{"compound": "HfCu2Tl2S4", "space_group": "C2/m", "method": "strained cells' levels (r²SCAN, without spin-orbit coupling)", "hole deformation potential [eV]": 1.6}
{"compound": "TaSb2 (10-1)", "space_group": "C2/m", "method": "r²SCAN", "E_vac − E_F [eV]": 4.86}
{"compound": "CrFeY2O6 (21-1)", "space_group": "P21/c", "method": "r²SCAN", "surface energy per unit area [J m⁻²]": 1.47}
{"compound": "stannite CuZn2InS4", "space_group": "I-42m", "method": "r²SCAN", "κ_lat along the a axis at 300 K from the phonon Boltzmann equation in r2SCAN [W m⁻¹ K⁻¹]": 13.70, "r2SCAN lattice thermal conductivity κ_L in the b direction at 300 K from the phonon Boltzmann equation [W m⁻¹ K⁻¹]": 13.70, "c-axis lattice thermal conductivity at 300 K from the Boltzmann transport equation with r2SCAN [W m⁻¹ K⁻¹]": 13.58, "phonon mean free path at 50% cumulative lattice thermal conductivity at 300 K (BTE, r2SCAN) [nm]": 239.9, "isotope-pure κ_ph at T = 300 K, averaged over directions (BTE, r2SCAN) [W m⁻¹ K⁻¹]": 13.85, "proportion of heat-carrying phonon scattering due to four-phonon interactions in an r2SCAN BTE calculation at 300 K [%]": 16.6}
{"compound": "NiCuSbS3", "space_group": "P212121", "method": "derived from AMSET without the carriers' screening of phonons (r²SCAN's bands fitted to HSE06's, with spin-orbit coupling), and from the phonons' Boltzmann equation (r²SCAN+rVV10)", "dimensionless figure of merit at 600 K, optimised over electron concentration, with the phonon thermal conductivity scaled from 300 K": 0.859}
{"compound": "NiTcTi2", "space_group": "Fm-3m", "method": "r²SCAN", "bulk modulus [GPa]": 189}
{"compound": "TbCr6Ge6", "space_group": "Amm2", "method": "r²SCAN, with independent particles", "extinction coefficient κ of the film at a wavelength of 193 nm": 2.52, "index of refraction of the film at 193 nm": 1.56}
{"compound": "AlZnLa", "space_group": "C2/m", "method": "r²SCAN", "r2SCAN square-wire resistivity ρ (w = 8 nm, T = 300 K, any SOC correction included) [micro-ohm cm]": 79.4, "Drude momentum relaxation time of electrons at 300 K in r2SCAN, with any spin-orbit coupling correction included [fs]": 15.5, "r2SCAN Ziman electron-phonon resistivity at 77 K, SOC-corrected where applicable [micro-ohm cm]": 10.47, "unscreened plasma frequency ω_p from the r²SCAN functional [eV]": 2.31, "phonon-limited TCR at 300 K (r2SCAN, including any SOC correction) [% per K]": 0.357, "resistivity along the most resistive direction divided by that along the least resistive (r²SCAN, any spin-orbit correction included)": 1.57}
{"compound": "Ga2CuAgO4", "space_group": "P-6m2", "method": "r²SCAN", "net magnetization [μB per atom]": 0.00}
{"compound": "Zr4C3N", "space_group": "R-3m", "method": "r²SCAN", "ω_p,mid/ω_p,max (principal values)": 1, "α_sol (flat surface) [%]": 56, "T_vis (daylight, 10 nm thick film) [%]": 39, "plasmonic figure of merit −ε′/ε″ at 800 nm": 0.00, "reflectance R at λ = 800 nm [%]": 34, "polarization contrast in reflectance at 800 nm [points]": 4}
{"compound": "ZnRh4Sc3", "space_group": "R-3m", "method": "r²SCAN", "formation energy [eV atom⁻¹]": -0.97}
{"compound": "Ga2Cd4O7", "space_group": "P63/mmc", "method": "r²SCAN", "bulk modulus [GPa]": 132}
{"compound": "LiHfSe2", "space_group": "P-3m1", "method": "r²SCAN", "volume per atom [A^3/atom]": 19.8}
{"compound": "Sr2LaBiO6", "space_group": "P21/c", "method": "r²SCAN", "κ_lat along the a axis at 300 K from the phonon Boltzmann equation in r2SCAN [W m⁻¹ K⁻¹]": 1.92, "r2SCAN lattice thermal conductivity κ_L in the b direction at 300 K from the phonon Boltzmann equation [W m⁻¹ K⁻¹]": 1.92, "c-axis lattice thermal conductivity at 300 K from the Boltzmann transport equation with r2SCAN [W m⁻¹ K⁻¹]": 1.89, "phonon mean free path at 50% cumulative lattice thermal conductivity at 300 K (BTE, r2SCAN) [nm]": 21.2, "isotope-pure κ_ph at T = 300 K, averaged over directions (BTE, r2SCAN) [W m⁻¹ K⁻¹]": 1.97, "proportion of heat-carrying phonon scattering due to four-phonon interactions in an r2SCAN BTE calculation at 300 K [%]": 17.6}
{"compound": "RbRhBi3", "space_group": "P21/m", "method": "r²SCAN+rVV10", "density ρ [g/cc]": 8.33, "signed distance to the hull of all other phases (positive above) [meV per atom]": 41, "E_coh per atom [eV atom⁻¹]": 3.15, "electronic DOS g(E_F) [per eV per atom]": 0.49}
{"compound": "Al3Pm", "space_group": "P63/mmc", "method": "isotropic Eliashberg theory in r²SCAN", "superconducting T_c within the isotropic approximation to Eliashberg theory [K]": 0.0}
{"compound": "Pd4Mn", "space_group": "I4/m", "method": "r²SCAN", "percentage of the positive CTE contribution offset by negative-Grüneisen modes at 300 K (r2SCAN) [%]": 0.00, "direction-averaged CLTE at 300 K (full QHA with r2SCAN) [10⁻⁶/K]": 14.0}
{"compound": "HgMg2SeS2", "space_group": "Cmc21", "method": "r²SCAN+rVV10", "density ρ [g/cc]": 4.42, "signed distance to the hull of all other phases (positive above) [meV per atom]": 90, "E_coh per atom [eV atom⁻¹]": 3.33}
{"compound": "NbBr2Cl2", "space_group": "Immm", "method": "r²SCAN's bands fitted to HSE06's (with spin-orbit coupling)", "bandgap of the input band structure (HSE06 with SOC) [eV]": 2.01}
{"compound": "Lu4As2O9", "space_group": "P1", "method": "r²SCANh", "computed band gap E_g [eV]": 3.77}
{"compound": "Al3Pt2La5", "space_group": "Cmcm", "method": "phonons alone in r²SCAN, at 300 K", "electron λ_mfp (300 K, r2SCAN) [nm]": 1.7}
{"compound": "Hf4SiN3", "space_group": "P63/mmc", "method": "r²SCAN", "net magnetization [μB per atom]": 0.00}
{"compound": "Mg2SiSe4", "space_group": "Pnma", "method": "HSE06", "computed smallest direct gap [eV]": 3.06, "computed band gap with SOC [eV]": 3.05}
{"compound": "ZnRh4Si2", "space_group": "C2/m", "method": "r²SCAN", "density ρ [g/cc]": 9.14, "signed distance to the hull of all other phases (positive above) [meV per atom]": 202, "E_coh per atom [eV atom⁻¹]": 5.22, "electronic DOS g(E_F) [per eV per atom]": 0.37}
{"compound": "CaBi3", "space_group": "Pm-3m", "method": "r²SCAN+rVV10", "rigidity modulus [GPa]": 10, "tensile modulus [GPa]": 29}
{"compound": "In2Ti5Sb", "space_group": "I4/mmm", "method": "r²SCAN", "rigidity modulus [GPa]": 67, "tensile modulus [GPa]": 168}
{"compound": "ZrHf3O8 (111)", "space_group": "P2", "method": "r²SCAN", "surface energy per unit area [J m⁻²]": 1.46}
{"compound": "hexagonal close-packed Zn", "method": "vdW-DF-cx", "density ρ [g/cc]": 7.59, "signed distance to the hull of all other phases (positive above) [meV per atom]": -2, "electronic DOS g(E_F) [per eV per atom]": 0.19, "experiment": "density 7130 kg/m³, or 7.13 g/cm³ (293 K)"}
{"compound": "CuSrSeF", "space_group": "P4/nmm", "method": "HSE06", "computed smallest direct gap [eV]": 2.49, "computed band gap with SOC [eV]": 2.41, "experiment": "CuSrSeF (P4/nmm): optical gap 2.8 eV (at an unstated temperature, by optical transmission, on a film), band gap 2.8 eV (film, UV-vis-NIR optical transmission)"}
{"compound": "La2C3N6", "space_group": "R-3c", "method": "HSE06", "volume per atom [A^3/atom]": 19.3}
{"compound": "Mo3Ta (310)", "space_group": "Pm-3n", "method": "r²SCAN", "surface energy per unit area [J m⁻²]": 2.96}
{"compound": "BeP2", "space_group": "C2/c", "method": "r²SCAN", "formation energy [eV atom⁻¹]": -0.40}